Computed values

[DFT-LDA] ordered Sn0.125Ge0.875 (Imm2, No. 44), neutral Sn vacancy defect, 32 atoms per supercell: average DOS within approximately ±0.4 eV of the Fermi level = 0.179 states/eV per atom
[r2SCAN meta-GGA] Hf3GeCN (P-3m1, No. 164): average DOS within approximately ±0.4 eV of the Fermi level = 0.297 states/eV per atom
[r²SCAN+SOC] Ag2HgSnSe2Te2 (Fmm2, No. 42), Bi dopant on a Sn site, sublattice concentration 1/4: average DOS within approximately ±0.4 eV of the Fermi level = 0.264 states/eV per atom
[r²SCAN+rVV10] D019 Fe3Sn (P63/mmc, No. 194): average DOS within approximately ±0.4 eV of the Fermi level = 0.533 states/eV per atom, DOS spin polarization near EF = -30.86 %, maximum site-projected spin moment = 2.765 μB [measured: ordered moment 2.27 μB (single crystal, for Fe, 2 K, SQUID saturation magnetisation per Fe)]
[AM05] K2Na2CuPdS4 (Cm): average DOS within approximately ±0.4 eV of the Fermi level = 0.218 states/eV per atom
[HSE06 hybrid DFT] LuPd2Si2 (I4/mmm, No. 139): average DOS within approximately ±0.4 eV of the Fermi level = 0.360 states/eV per atom
[r2SCAN meta-GGA] Ni9ZnSb2 (P4/mmm): average DOS within approximately ±0.4 eV of the Fermi level = 0.585 states/eV per atom, DOS spin polarization near EF = -19.27 %, maximum site-projected spin moment = 0.528 μB
[optB88-vdW] Sc2Rh5P2 (P4/mmm, No. 123), neutral interstitial B atom, 36 atoms per supercell: average DOS within approximately ±0.4 eV of the Fermi level = 0.490 states/eV per atom
[SOGGA11] PtPd6Ag (P4/mmm): average DOS within approximately ±0.4 eV of the Fermi level = 1.478 states/eV per atom
[DFT-LDA] Sc4SnGeSe2 (P2/m, No. 10): average DOS within approximately ±0.4 eV of the Fermi level = 0.361 states/eV per atom
[r²SCAN+rVV10] Al3BN2P2 (P3m1, No. 156), neutral N vacancy defect (next to 1 B), 32 atoms per supercell: average DOS within approximately ±0.4 eV of the Fermi level = 0.134 states/eV per atom
[rVV10] TiSn3S4Se4 (Pm, No. 6): average DOS within approximately ±0.4 eV of the Fermi level = 0.306 states/eV per atom
[GGA-PBEsol] Zr4PtAg (P4/mmm, No. 123), neutral Ag on the Zr site (14-fold site), 24 atoms per supercell: average DOS within approximately ±0.4 eV of the Fermi level = 0.772 states/eV per atom
[HSE06 hybrid DFT] Pb2ZnHgTe4 (P2/m, No. 10): average DOS within approximately ±0.4 eV of the Fermi level = 0.170 states/eV per atom
[r²SCAN+D3(BJ)] TiMo3N4 (P3m1, No. 156): average DOS within approximately ±0.4 eV of the Fermi level = 0.393 states/eV per atom
[r2SCAN meta-GGA] Hf2Si (I4/mcm), Li substituting for Hf, 1 in 16: average DOS within approximately ±0.4 eV of the Fermi level = 0.553 states/eV per atom